{"compound": "Pt2Ta", "space_group": "No. 71", "method": "DFT-LDA", "volume per atom [A^3/atom]": 15.4, "experiment": "Pt2Ta (Cmcm): volume = 15.90 Å³/atom (diffraction)"}
{"compound": "InMgTlI2Br4", "space_group": "No. 5", "method": "TM", "volume per atom [A^3/atom]": 35.0}